1. ScAu6Bi in P4/mmm, #123: r2SCAN volume 19.6 Å³/atom
2. CaMoF6 in R-3m, #166: r2SCAN volume 12.7 Å³/atom
3. Ba4Zr3O10 in I4/mmm, #139, 4 GPa: PBEsol volume 15.0 Å³/atom
4. Ba2UCoO6 in Fm-3m, #225: PBEsol volume 14.1 Å³/atom
5. In5BP5Sb in Pmm2, #25: r2SCAN volume 24.4 Å³/atom
6. Nb5Ir4Pd in P4/mmm, #123, under uniaxial strain of -2% in the [001] direction: PBEsol volume 15.5 Å³/atom
7. Sn2Cd3S2Se3 in R3m, #160: r2SCAN volume 23.6 Å³/atom
8. Sr3Al3Ge2NbO14 in P321, #150: r2SCAN volume 13.2 Å³/atom
9. barium zinc tungstate in Fm-3m, #225: PBEsol volume 13.2 Å³/atom; vs observed: volume = 13.37 Å³/atom (diffraction)
10. orthorhombic BeSiN2 in Pna21, -0.8% uniaxial strain along [010]: r2SCAN volume 8.3 Å³/atom; vs observed: unstrained BeSiN2 (Pna21): volume = 8.36 Å³/atom (diffraction)
11. Mg2AgF5 in Cmcm, #63: r²SCAN+D4 volume 12.2 Å³/atom
12. hematophanite (Pb4Fe3O8Cl): r2SCAN volume 14.8 Å³/atom; vs observed: Pb4Fe3O8Cl (P4mm): volume = 14.70 Å³/atom (diffraction)
13. KLaZrSnO6 in I-4, #82: r2SCAN volume 13.6 Å³/atom
14. PdPtLiZn in I4/mmm, #139: r²SCAN+SOC volume 13.3 Å³/atom
15. Ta2Al3 in Cmcm, #63: EAM (force field) (remark: doubtful: it relaxed to a cell whose proportions differ from the given one's by over 8%) volume 18.1 Å³/atom
16. FePtF6 in P-31c, #163, non-spin-polarized: PBEsol volume 11.0 Å³/atom